Sn₇Fe₂La₃ (Cmmm) by r²SCAN => average Bader volume of La 24.2 Å³, average Bader volume of Fe 16.3 Å³, average Bader volume of Sn 28.9 Å³
Zn₂MgCe (Fm-3m) by r²SCAN => V/N 21.1 Å³ per atom; vs measured: volume = 21.77 Å³/atom (295 K, diffraction)